Crystal, Space group, System, Theory, Remark, Result, lab value
CdSbO2F, P21/m, +2% uniaxial strain along [010], SevenNet-l3i5+D3(BJ) (machine-learned potential), -, ΔE vs. the undeformed cell 1.627 meV/atom; uniaxial stress σ (positive in tension) 1.691 GPa, -
Ti2AlC MAX phase, P63/mmc, "-3% uniaxial strain along [1-100], other dimensions held", HSE06 hybrid DFT, -, theoretical electronic band gap 0.00 eV, "unstrained Ti2AlC (MAX phase, P63/mmc): band gap 0 eV (a metal, no gap)"
CoRhAs2, P21/m, -, PET-OMat-S (machine-learned potential), without LO-TO splitting, highest-frequency Γ mode without LO–TO splitting 274 cm⁻¹, -
NbO2, Pa-3, -, TPSS, -, theoretical electronic band gap 0.00 eV, NbO2 (I41/a): band gap 0.88 eV
AlB4N5, I-4, uniaxially strained by -1.5% along [001], TASK, -, theoretical Eg^dir 5.999 eV, -
Cr2TaMoC4, Pmm2, +0.75% uniaxial strain along [010], DFT (PBEsol), -, atomic volume 9.5 Å³/atom, -
Sc8ZrN6, R-3, external pressure of 1.5 GPa, HSE12s, -, density of states N(E) averaged over approximately EF ± 0.4 eV 0.288 states/eV per atom, -
AgSbS16F6, C2/c, at 2 GPa, r2SCAN+D3(BJ), -, unit cell dimension a 16.52 Å; cell parameter along the b axis 7.616 Å; c-axis lattice parameter 15.12 Å; theoretical density 3.066 g cm⁻³; ⟨dNN⟩ 2.026 Å; shortest Sb–X distance (X in the first shell) 1.889 Å, "AgSbS16F6 (C2/c): a = 17.535, b = 7.846, c = 15.675 Å (single crystal, single-crystal X-ray diffraction, on the paper's own axes)"
TiWIrCu, Pm, -, SevenNet-0 (machine-learned potential), doubtful: it relaxed to a cell whose proportions differ from the given one's by over 8%, bulk modulus K 248 GPa, -
Ta3Ru3Ga2, R3m, -, optB88-vdW, doubtful: it includes the strain energy of another functional's geometry, ΔHf -0.28 eV/atom, -
Mg5PbSSe5, R3, -, vdW-DF3-opt2, doubtful: it includes the strain energy of another functional's geometry, ΔHf -1.14 eV/atom, -
Sr2IrH5, I4mm, -, MACE-MPA-0 (machine-learned potential), -, lowest optical-branch frequency at the BZ center (negative for an imaginary mode) 100.1 cm⁻¹, -
TaS2, R-3m, +1.5% [11-20]/[0001] shear strain, r2SCAN+D3(BJ), -, density of states N(E) averaged over approximately EF ± 0.2 eV 0.503 states/eV per atom; average Fermi velocity 5.323 10⁵ m/s; ΔE vs. the undeformed cell 0.132 meV/atom; shear component of the stress tensor 0.137 GPa, -
CuAuSn6, R-3, -, r2SCAN meta-GGA, -, theoretical density 8.259 g cm⁻³; ⟨dNN⟩ 2.664 Å; unit cell dimension a 6.576 Å; c-axis lattice parameter 15.67 Å; mean Cu-site bond distance (CN = 6) 2.644 Å, -
Y2Sb, P4/nmm, -, DFT (PBEsol), without LO-TO splitting, highest-frequency Γ mode without LO–TO splitting 184 cm⁻¹, -
α-Mg2V2O7, P21/c, "-3% uniaxial strain along [010], other dimensions held", r2SCAN meta-GGA, -, ΔE vs. the undeformed cell 6.164 meV/atom; uniaxial stress σ (positive in tension) -5.705 GPa, -
MgAuAs, P63/mmc, -, PET-OMat-S (machine-learned potential), without LO-TO splitting, highest-frequency Γ mode without LO–TO splitting 193 cm⁻¹, -
LaRhP, P63/mmc, -, vdW-DF3-opt2, -, density of states N(E) averaged over approximately EF ± 0.2 eV 0.911 states/eV per atom; polycrystalline shear modulus in the Voigt-Reuss-Hill approximation 40.74 GPa; Young's modulus E in the Hill approximation 109.9 GPa; second-order elastic constant C11 202.7 GPa; second-order elastic constant C12 127.5 GPa; second-order elastic constant C13 76.44 GPa, -
chalcopyrite ZnSiP2, I-42d, -1.6% biaxial strain in the (001) plane, TASK, -, average electron effective mass 0.32 m_e, unstrained ZnSiP2 (I-42d): electron mass 0.4 m_e (single crystal)
C2H6Hg, P21/c, on the lattice of C2H6Zn, HSE06+D3, -, theoretical Eg^dir 5.279 eV, -
Mg3CdHfO6, R3m, -, PET-OMat-S (machine-learned potential), without LO-TO splitting, highest-frequency Γ mode without LO–TO splitting 661 cm⁻¹, -
CrWN2, Cm, "(001)-plane biaxial strain: -2.25%, cell clamped out of plane", DFT-LDA, -, density of states N(E) averaged over approximately EF ± 0.4 eV 0.634 states/eV per atom; maximum spin magnetic moment on a single atom 0.969 Bohr magnetons, -
CsAgC2, P42/mmc, -, HSE12s, -, theoretical electronic band gap 3.57 eV, -
CO2, P42/mnm, -, r2SCAN+D3(BJ), -, lowest optical-branch frequency at the BZ center (negative for an imaginary mode) 102.9 cm⁻¹, -
CrVHfN3, P3m1, -, DFT-LDA, -, theoretical electronic band gap 0.00 eV, -
MnGa2S4, P-3m1, -, rVV10, not the ground state, atomic volume 21.3 Å³/atom, MnGa2S4 (C2/c): volume 20.77 Å³/atom (diffraction)
MgIn2, I4/mmm, uniaxially strained by +4.5% along [110], DFT-LDA, doubtful, ΔE vs. the undeformed cell 2.039 meV/atom, -
CaLa2Se3, P-3m1, -, DFT-LDA, doubtful: it includes the strain energy of another functional's geometry, ΔHf -2.03 eV/atom, -
NaAu3HfTe4, P-43m, +3.6% equibiaxial strain in (001), DFT (PBEsol), -, hole effective mass (harmonic mean over directions) 0.316 m_e; ΔE vs. the undeformed cell 11.67 meV/atom; half-trace of the in-plane stress tensor (compression negative) 1.729 GPa, -
CoPdO3, R3c, R3 order with 100% unlike pairs, OFR2, -, density of states N(E) averaged over approximately EF ± 0.4 eV 0.576 states/eV per atom, -
Mg2Cd2S3Se, Pmm2, -, TASK, doubtful, hole effective mass (harmonic mean over directions) 0.637 m_e, -
Li3Hg2In3Se8, P-4, -, DFT (PBEsol), -, elastic Debye temperature θD 174.0 K, -